Calculated properties

Task: estimate the r2SCAN meta-GGA result for TiNb₂Co [Imm2] (constrained to the TiMo₂Co lattice) (remark: doubtful: the cells may be in different spin or electronic states, so their differences needn't come from the stated change).
Answer: N(E) within ~0.2 eV of E_F 1.065 states/eV per atom

Q: What does SevenNet-l3i5 (machine-learned potential) give for Ba₂Ag₂S₂Se [C2/m] ((001)-plane biaxial strain: -1.5%) (remark: without LO-TO splitting)?
A: The maximum zone-center phonon frequency (no LO-TO splitting) is 230 cm^-1.

Q: What does MS-B86bl give for ordered Ge₀.₂₅Si₀.₇₅O₂ [Pmmm]?
A: The average volume per atom is 8.3 A^3/atom.

Task: estimate the HSE06+D3(BJ) result for antimony nitride [C2/m].
Answer: calculated minimum vertical band gap 2.270 eV

Task: estimate the PET-OMat-S (machine-learned potential) result for HfCoGe₂ [P4/nmm] ((110)-plane biaxial strain: +3%).
Answer: average volume per atom 16.6 A^3/atom

Task: estimate the PET-OMAD-S (machine-learned potential) result for ordered Sn₀.₂₅Si₀.₇₅ [P3m1] ((0001)-plane biaxial strain: +0.75%).
Answer: average volume per atom 23.5 A^3/atom

Q: What does rVV10 give for W₂SnS₃Se₃ [Cm] ((001)-plane biaxial strain: -1.6%)?
A: The average volume per atom is 21.6 A^3/atom.

Task: estimate the r2SCAN meta-GGA result for Ta₄Nb₃ [P6/mmm] ((0001)-plane biaxial strain: -3.6%).
Answer: average volume per atom 17.6 A^3/atom

Q: What does optPBE-vdW give for InGaO₃ II ((112̄0)-plane biaxial strain: +0.8%)?
A: The average volume per atom is 12.2 A^3/atom.
Experiment gives unstrained InGaO3 (P63/mmc) a volume of 11.42 Å³/atom (diffraction).

Q: What does GFN1-xTB (tight binding) give for omega-phase niobium (+3% uniaxial strain parallel to [11̄00])?
A: The minimum optical phonon frequency ω_min at the Γ point (imaginary modes negative) is -117.2 cm^-1.

Q: What does DFT-LDA give for titanium dioxide-II?
A: The average volume per atom is 9.9 A^3/atom.
In the lab, TiO2 (P42/mnm) shows a volume of 10.41 Å³/atom (diffraction).

Task: estimate the r2SCAN+D4 result for KS₈ [I4/mmm].
Answer: N(E) within ~0.2 eV of E_F 0.517 states/eV per atom

Task: estimate the HSE06 hybrid DFT result for ordered MoSSe₀.₅Te₀.₅ [P3m1].
Answer: calculated electronic band gap 0.00 eV

Task: estimate the MACE-MPA-0 (machine-learned potential) result for ScPtRhIn [F4̄3m] (remark: doubtful: the cell is unstable against strain in DFT).
Answer: c11 133.7 GPa, c12 143.3 GPa and c44 82.57 GPa

Task: estimate the BLYP result for Sc₈S₅O₇ [C2].
Answer: calculated electronic band gap 1.58 eV

Task: estimate the r2SCAN meta-GGA result for VNbRh₆ [P4/mmm].
Answer: E_f -0.49 eV atom⁻¹